Computed values

DFT-r2SCAN gives NiAs-type SnCu a lattice constant a of 4.138 Å, a lattice constant c of 5.013 Å, a density of 8.141 g/cm³ and a mean distance to the nearest neighbour of 2.602 Å. Measurements on SnCu (P63/mmc) find a = 4.198, c = 5.096 Å (NiAs type, 298 K).

PBEsol+DMFT gives tetragonal HfZrRh2As2 [P-4m2, #115] a largest lasting moment of a d shell in the paramagnet of 0.050 μB and a largest instantaneous moment of a d shell of 1.188 μB.

SevenNet-0 (machine-learned potential) predicts that trigonal CsLaPbF6 [P3, #143] has a volume of 17.8 Å³ per atom.

PET-OMAD-S (machine-learned potential) predicts that Bi2O2Se [I4/mmm] has an elastic constant C44 of 11.14 GPa, a Poisson's ratio (Hill average) of 0.339, a longitudinal speed of sound in a polycrystal of 3.589 km/s, a transverse speed of sound in a polycrystal of 1.773 km/s and an elastic Debye temperature of 225.3 K. As measured, it has a Poisson's ratio of 0.36, a longitudinal speed of sound of 3541 m/s and a transverse speed of sound of 1637 m/s, or 1.637 km/s.

vdW-DF3-opt1 predicts that cubic GeF4 [I-43m, #217] has a volume of 15.1 Å³ per atom. As measured, it has a volume of 16.50 Å³/atom (diffraction).

r²SCAN+SOC predicts that tetragonal Mo5IrAl2 [P-4m2, #115] has a density of states within about 0.2 eV of the Fermi level of 0.593 states/eV per atom.

DFT-r2SCAN predicts that trigonal IrAg2CuAl4 [P3m1, #156] ([11-20] axis strained uniaxially by -0.8%) has a mean transverse strain of 0.283 %.

DFT-PBEsol predicts that tetragonal Cs2SrF4 [I4/mmm, #139] (at p = 4 GPa) has a volume of 21.3 Å³ per atom.

DFT-r2SCAN gives orthorhombic AuAlSSe [I212121, #24] (remark: doubtful: two programs disagree under PBEsol) a hole mass (harmonic mean over directions) of 0.898 m_e.

DFT-r2SCAN predicts that orthorhombic Tl2H2I3Br [Fmm2, #42] has a volume of 32.8 Å³ per atom.

rev-vdW-DF2 gives orthorhombic HfTaAl [Ima2, #46] (at the lattice parameters of HfTaGa) a density of states within about 0.2 eV of the Fermi level of 0.480 states/eV per atom.

rigid-ion Morse (force field) predicts that antifluorite Li2O (remark: without LO-TO splitting) has a highest zone-center phonon of 561 cm⁻¹. Measurements on it find a highest zone-centre phonon of 520 cm⁻¹ (antifluorite, powder, Raman spectroscopy).

DFT-HSE06 predicts that LaAg3Al [Cm] has a density of states within about 0.2 eV of the Fermi level of 0.384 states/eV per atom.

SCAN gives Ir3Si2 [P-3m1] a volume of 13.6 Å³ per atom.

PET-OMAD-S (machine-learned potential) predicts that orthorhombic InAlPAs [P2221, #17] has a shear modulus (Hill average) of 31.17 GPa, a Young's modulus (Hill average) of 80.86 GPa, a Poisson's ratio (Hill average) of 0.297, a Vickers hardness (empirical estimate) of 4.707 GPa, a longitudinal speed of sound in a polycrystal of 5.023 km/s and a transverse speed of sound in a polycrystal of 2.699 km/s.

PET-OMAD-S+D3(BJ) (machine-learned potential) predicts that trigonal CdHgZn2S4 [P3m1, #156] (remark: without LO-TO splitting) has a highest zone-center phonon of 349 cm⁻¹.

DFT-HSE06 gives Sn4Si3C [P3m1] an elastic constant C33 of 170.6 GPa, an elastic constant C44 of 36.95 GPa, a Poisson's ratio (Hill average) of 0.252, a Vickers hardness (empirical estimate) of 6.461 GPa, a longitudinal speed of sound in a polycrystal of 5.132 km/s and a transverse speed of sound in a polycrystal of 2.956 km/s.

DFT-HSE06 gives WCu2 [P6/mmm] a calculated band gap of 0.00 eV.

DFT-r2SCAN predicts that LaAuGa2 [R-3m] (+1.5% biaxial strain in the (0001) plane) has a lowest optical phonon at the zone centre (negative if imaginary) of 70.61 cm⁻¹.

PET-OMAD-S (machine-learned potential) predicts that cubic TiAg2Al [Fm-3m, #225] (remark: without LO-TO splitting) has a highest zone-center phonon of 231 cm⁻¹.

DFT-PBEsol predicts that NiAs-type BaO [P63/mmc, #194] ([1-100] axis strained uniaxially by -2.4%) has a volume of 19.7 Å³ per atom.

DFT-PBEsol predicts that monoclinic Y5ScN6 [C2/m, #12] (remark: doubtful: the gap is so narrow that the bands may be crossed or inverted) has a calculated smallest direct gap of 0.456 eV.

DFT-PBEsol predicts that monoclinic CaGa2SiP3N [Cm, #8] (remark: doubtful: the cell and its end members may not have kept one structure) has an energy of mixing from CaGa2SiN4 and CaGa2SiP4 in the I-42m structure of 14.91 meV/atom.

DFT-PBEsol predicts that MgHgS2 [Pmc21] has a hole mass (harmonic mean over directions) of 0.465 m_e, a shear modulus (Hill average) of 16.35 GPa, a Young's modulus (Hill average) of 44.84 GPa, a Poisson's ratio (Hill average) of 0.371, a longitudinal speed of sound in a polycrystal of 3.989 km/s and a transverse speed of sound in a polycrystal of 1.804 km/s.

DFT-PBEsol gives tetragonal Ru2AlGe [P4/mmm, #123] a density of states within about 0.4 eV of the Fermi level of 0.489 states/eV per atom, a shear modulus (Hill average) of 111.3 GPa, a Young's modulus (Hill average) of 288.4 GPa, a highest zone-centre vibration of the computed cell of 350.5 cm⁻¹, a Poisson's ratio (Hill average) of 0.295 and a longitudinal speed of sound in a polycrystal of 6.356 km/s.

DFT-HSE06 gives monoclinic LuHfGe4 [Pm, #6] a calculated band gap of 0.00 eV.

r²SCAN+D3(BJ) gives monoclinic KNa2PO3S [Cm, #8] (-1.5% (001) biaxial strain) a mean electronic relative permittivity of 2.664 and a long-wavelength refractive index (mean over directions) of 1.632.

HLE17 gives tetragonal Rb2MgGeTe4 [I-42m, #121] (+0.8% (100) biaxial strain) a calculated band gap of 1.30 eV.

WC gives cubic AuMgBi [F-43m, #216] (at p = 3 GPa) a calculated band gap of 0.00 eV.

HISS gives tetragonal BaPt2As [I-42d, #122] ([110] axis strained uniaxially by -2%) a calculated band gap of 0.00 eV.

DFT-HSE06 predicts that monoclinic Sn6SeTe5 [C2/m, #12] (remark: doubtful: the gap is so narrow that the bands may be inverted) has a hole mass (harmonic mean over directions) of 0.045 m_e.

DFT-HSE06 gives orthorhombic ZrTiGe2O8 [Immm, #71] (remark: without LO-TO splitting) a highest zone-center phonon of 843 cm⁻¹.